Zr₂SnC MAX phase by optB86b-vdW → elastic tensor component C33 243 GPa, elastic tensor component C44 96.1 GPa, elastic tensor component C66 83.4 GPa
chalcopyrite CdGeAs₂ by RPBE → B_0 47 GPa; vs experiment: bulk modulus = 69.9 GPa (from the measured elastic constants of Hailing et al. 1982)
cotunnite-type PbBr₂ in No. 62 by optB86b-vdW → ΔH_f -0.93 eV/atom; vs experiment: formation enthalpy = -278.7 kJ/mol (standard enthalpy quoted from a thermochemical table)
PbCrO4 in P21/c by r²SCAN+rVV10 → volume 14.3 Å3/atom; vs experiment: volume = 14.67 Å³/atom (diffraction)
EuSe₂ in No. 140 by vdW-DF-cx → spin magnetic moment μ_S on the europium atom 6.67 μB
cubic diamond (C) by OFR2 (remark: the same as without the splitting, since it has no polar mode) → highest Γ phonon frequency (with NAC) 1298 1/cm; vs experiment: zone-centre LO phonon = 1332 cm⁻¹ (diamond)
double perovskite Ca₂AlNbO₆ by BLYP → ΔH_f -3.15 eV/atom
CsCl-type TmCd in No. 221 by AM05 → B_0 67 GPa
CaWO₄ in No. 88 by HSEsol → ΔH_f -2.72 eV/atom; vs experiment: formation enthalpy = -1645 kJ/mol (298 K, Barin's thermochemical tables)
hcp Tb by r²SCAN → B_0 40 GPa; vs experiment: bulk modulus = 39.9 GPa (α, hcp, isothermal)
CTGS (Ca₃Ga₃TaSi₂O₁₄) by LDA → G (polycrystalline average) 37.3 GPa, isotropic Young's modulus 101 GPa, aggregate Poisson's ratio 0.358, elastic tensor component C11 163 GPa, elastic tensor component C12 86.2 GPa, elastic tensor component C13 88.1 GPa; vs experiment: C11 = 159.8 GPa (4.2 K, ultrasonic pulse-echo), C12 = 74.6 GPa (296 K, at constant electric field), C13 = 70.6 GPa (4.2 K, ultrasonic pulse-echo)
GdPd₃ in No. 221 by RPBE (remark: in its own antiferromagnetic order) → total magnetic moment per atom 0.00 Bohr magnetons per atom; vs experiment: saturation moment per atom = 1.75 μB (cubic AuCu3 type, 1.8 K, isothermal magnetisation)
chalcopyrite ZnSnAs₂ in No. 122 by r²SCAN → a-axis lattice constant 5.866 Å, length of lattice vector c 11.767 Å; vs experiment: a = 5.852, c = 11.705 Å (tetragonal)
1T-TiTe2 in P-3m1 by HSE06+D3 → total magnetic moment per atom 0.00 Bohr magnetons per atom
CrCl₂ in No. 58 by r²SCAN0 → volume 23.5 Å3/atom; vs experiment: volume = 22.88 Å³/atom (diffraction)
spinel ZnFe₂O₄ by r²SCAN+D4 → volume 10.8 Å3/atom; vs experiment: volume = 10.74 Å³/atom (diffraction)
cadmoselite (CdSe) by PET-OMat (a learned potential that was trained on PBE), at its own relaxed structure and not DFT's → ΔH_f -0.62 eV/atom; vs experiment: formation enthalpy = -136.4 kJ/mol
CsYCdSe3 in Cmcm by B3LYP → a-axis lattice constant 4.357 Å, lattice parameter b 16.615 Å, length of lattice vector c 11.398 Å; vs experiment: a = 4.239, b = 15.819, c = 11.064 Å (153 K, diffraction, on the paper's own axes)
Ni2NbAl in Fm-3m by GGA-PBE → ΔH_f -0.44 eV/atom
Li₂In₂GeSe₆ in No. 9 by vdW-DF3-opt2 → ΔH_f -0.67 eV/atom
columbite MnNb₂O₆ by revPBE+D3 (remark: D3 may have made this false) → static k value 27.6; vs experiment: static permittivity = 22.4 (ceramic, microwave frequency)
CaMn₂O₄ in No. 57 by optB88-vdW → spin magnetic moment μ_S on the manganese atom 3.02 μB; vs experiment: ordered moment = 3.6 μB (orthorhombic, for Mn, 4.2 K)
alpha-Mg₃Bi₂ in No. 164 by HSEsol → calculated minimum direct band gap 0.37 eV
IrGe in No. 62 by PET-OMATPES (a learned potential that was trained on r²SCAN), at its own relaxed structure and not DFT's → volume 15.7 Å3/atom; vs experiment: volume = 15.37 Å³/atom (diffraction)